| compound | symmetry | functional | remark | result | experiment |
|---|---|---|---|---|---|
| Cs12Pb11GaBr24Cl12 | P1 | DFT-r2SCAN | the magnetic order is undecided | largest atomic moment 0.27 μB; magnetisation 0.01 T; lead of parallel spins over the best other order 0.0 meV per magnetic atom | - |
| Sc3PN | Cmcm, #63 | r²SCAN+rVV10 | - | largest atomic moment 0.15 μB; magnetisation 0.00 T; size of the spin polarisation at Fermi level 0.00 %; lead of parallel spins over the best other order -7 meV per magnetic atom | - |
| Bi7TiSb24S48 | Cm, #8 | r²SCAN+rVV10 | the magnetic order is undecided | largest atomic moment 0.87 μB; magnetisation 0.01 T; lead of parallel spins over the best other order 0.0 meV per magnetic atom | - |
| Zr2Co2Pb | Cmmm | DFT-r2SCAN | - | largest atomic moment 1.25 μB; magnetisation 0.00 T; size of the spin polarisation at Fermi level 0.00 %; lead of parallel spins over the best other order -13 meV per magnetic atom | - |
| ScHf4TaGe4 | P4/m, #83 | DFT-r2SCAN | - | largest atomic moment 0.15 μB; magnetisation 0.05 T; size of the spin polarisation at Fermi level 12 % | - |
| Pb15TaTe24 | P1, #1 | r²SCAN+rVV10 | the magnetic order is undecided | largest atomic moment 0.50 μB; magnetisation 0.01 T; lead of parallel spins over the best other order 0.0 meV per magnetic atom | - |
| Ta27S50 | P1 | DFT-r2SCAN | - | largest atomic moment 0.21 μB; magnetisation 0.00 T; size of the spin polarisation at Fermi level 0.00 %; lead of parallel spins over the best other order -7 meV per magnetic atom | - |
| PtGe2Si21O48 | C2, #5 | DFT-r2SCAN | the magnetic order is undecided | largest atomic moment 0.68 μB; magnetisation 0.02 T; lead of parallel spins over the best other order 0.0 meV per magnetic atom | - |
| Sc2Mn12Si7 | P-6, #174 | DFT-r2SCAN | the magnetic order is undecided | largest atomic moment 3.34 μB; magnetisation 0.03 T; size of the spin polarisation at Fermi level 10 %; lead of parallel spins over the best other order -6 meV per magnetic atom | - |
| CoIn8 | P-62m | DFT-r2SCAN | the magnetic order is undecided | largest atomic moment 0.63 μB; magnetisation 0.00 T; size of the spin polarisation at Fermi level 0.00 %; lead of parallel spins over the best other order -4 meV per magnetic atom | - |
| Sc2MgHf | P-6m2 | DFT-r2SCAN | the magnetic order is undecided | largest atomic moment 0.29 μB; magnetisation 0.00 T; size of the spin polarisation at Fermi level 0.00 %; lead of parallel spins over the best other order -1 meV per magnetic atom | - |
| Ca8WMo15O32 | C2, #5 | r²SCAN+U | - | largest atomic moment 1.78 μB; magnetisation 0.00 T; lead of parallel spins over the best other order -85 meV per magnetic atom | - |
| Mn3ZnC | Pm-3m, #221 | DFT-r2SCAN | the magnetic order is undecided | largest atomic moment 3.07 μB; size of the spin polarisation at Fermi level 12 %; lead of parallel spins over the best other order 1 meV per magnetic atom | ordered moment = 1.3 μB (powder, for Mn, 295 K, neutron diffraction) |
| Gd4Mo4O11 | Pbam, #55 | r²SCAN+U | - | largest atomic moment 6.86 μB; magnetisation 0.00 T | - |
| Mg3NiO4 | Pm-3m, #221 | DFT-HSE06 | - | largest atomic moment 1.67 μB; magnetisation 0.00 T; lead of parallel spins over the best other order -135 meV per magnetic atom | - |
| RaNi2Zn | Pmma | DFT-r2SCAN | the magnetic order is undecided | largest atomic moment 0.13 μB; magnetisation 0.02 T; size of the spin polarisation at Fermi level 5 %; lead of parallel spins over the best other order 0.0 meV per magnetic atom | - |